When LiNa2CuSe2 in P-6m2 (+1% biaxial strain in the (0001) plane) is calculated with SevenNet-l3i5 (machine-learned potential), the E(ε) − E(0) is 1.409 meV per atom and the average in-plane stress (tensile positive) is 1.083 GPa.
We ran PET-MAD-S 1.6 (machine-learned potential) on tetragonal YSc$_2$Al$_2$N$_5$ in #107 and found that its softest optical mode frequency at q = 0 (negative if unstable) is -183.6 cm^-1.
We ran revPBE on tetragonal AgAl in #123 (fixed AgIn cell) and found that its density of states N(E) averaged over approximately E$_F$ ± 0.2 eV is 0.393 states/eV per atom and its average band velocity magnitude at E$_F$ is 10.28 10⁵ m/s.
We ran GGA-PBEsol on hexagonal LaCu$_2$ in #191 and found that its volume is 19.7 Å³/atom. In the lab, it shows a volume of 20.76 Å³/atom (diffraction).
We ran PET-OMat-S (machine-learned potential) on cubic Ba$_2$ZrPbO$_6$ in #225 (ε$_{biax}$ = -1.5% in the (111) plane) and found that its E(ε) − E(0) is 5.305 meV per atom and its average in-plane stress (tensile positive) is -3.664 GPa.
When rhombohedral In$_4$NP$_3$ in #160 is calculated with PET-MAD-S 1.6 (machine-learned potential), the C$_{44}$ is 28.97 GPa.
We ran GGA-PBE on tetragonal HfZrGeSiO$_8$ in #82 and found that its volume is 10.4 Å³/atom.
When trigonal SiNb$_2$N$_3$ in #164 is calculated with GGA-PBE (remark: doubtful: the k-mesh, or the interpolation on it, may be too coarse), the density of states N(E) averaged over approximately E$_F$ ± 0.2 eV is 0.420 states/eV per atom.
When Li2TaNbO6 in R-3 (+1.5% biaxial strain in the (0001) plane) is calculated with GGA-PBEsol, the strain along the (0001) plane normal is -1.073 %.
When GaCuSiO4 in #24 (pressurized to 3 GPa) is calculated with HSE03, the calculated min. direct gap is 1.897 eV.
We ran PET-OMAD-S (machine-learned potential) on GePb2C2 in R3m and found that its modulus of rigidity (Hill average) is 23.87 GPa, its modulus of elasticity (Hill average) is 64.32 GPa, its C$_{11}$ is 166.3 GPa, its C$_{12}$ is 53.69 GPa, its C$_{13}$ is 22.91 GPa and its C$_{33}$ is 116.8 GPa.
When trigonal Si$_2$CGe in #156 is calculated with GGA-PBEsol, the density of states N(E) averaged over approximately E$_F$ ± 0.2 eV is 0.194 states/eV per atom.
When tetragonal CaSrTi$_2$O$_6$ in #123 is calculated with GGA-PBEsol, the enthalpy of formation is -3.20 eV per atom.
When tetragonal Sr$_5$Fe$_2$MoO$_{10}$ in #139 is calculated with PBE+U, the volume is 14.9 Å³/atom.
When orthorhombic Sr$_2$SnPbO$_6$ in #25 is calculated with PW91 (remark: doubtful), the density of states N(E) averaged over approximately E$_F$ ± 0.2 eV is 0.055 states/eV per atom.
When rhombohedral CuCNSe in #160 (fixed CuCNS cell) is calculated with GGA-PBEsol, the softest optical mode frequency at q = 0 (negative if unstable) is 87.55 cm^-1, the average high-frequency dielectric constant is 5.561, the directionally averaged long-wavelength refractive index is 2.358 and the birefringence Δn (n$_e$ − n$_o$) is 0.522.
When rhombohedral Li$_2$NbBiO$_6$ in #146 is calculated with PW91, the conduction-band effective mass is 0.68 m0.
When rhombohedral Zr$_3$CN in #161 is calculated with GGA-PBE, the volume is 15.0 Å³/atom.
We ran revPBE on cubic CoNi$_3$W$_8$ in #221 and found that its density of states N(E) averaged over approximately E$_F$ ± 0.4 eV is 1.176 states/eV per atom, its spin polarization near the Fermi level is -10.98 % and its max. atomic spin moment m$_s$ is 1.117 Bohr magnetons.
When monoclinic GeSi$_2$O$_6$ in #5 (uniaxial [100] strain of +2.4%) is calculated with PW91, the calculated bandgap is 4.74 eV.
When AgInS2 in P3m1 is calculated with GGA-PBEsol, the ρ is 4.938 g/cc, the mean nearest-neighbor separation is 2.453 angstrom, the lattice parameter along the a axis is 4.089 angstrom, the unit-cell parameter c is 6.660 angstrom and the shortest Ag–X distance (X any atom) is 2.447 angstrom. As measured, AgInS2 (laforetite, I-42d) has a density of 4.92 g/cm³ (given as specific gravity).
We ran mBJ on orthorhombic YSc$_5$N$_6$ in #47 and found that its calculated bandgap is 0.96 eV.
We ran GGA-PBE on orthorhombic ScPb$_2$SbO$_6$ in #44 (-2.4% (100) biaxial strain, out-of-plane dimension fixed) and found that its harmonic mean of the directional hole effective masses is 0.609 m0, its E(ε) − E(0) is 14.37 meV per atom and its average in-plane stress (tensile positive) is -7.175 GPa.
We ran optB88-vdW on WMo3Te8 in Pmm2 (-1% uniaxial strain along [001]) and found that its calculated min. direct gap is 0.821 eV.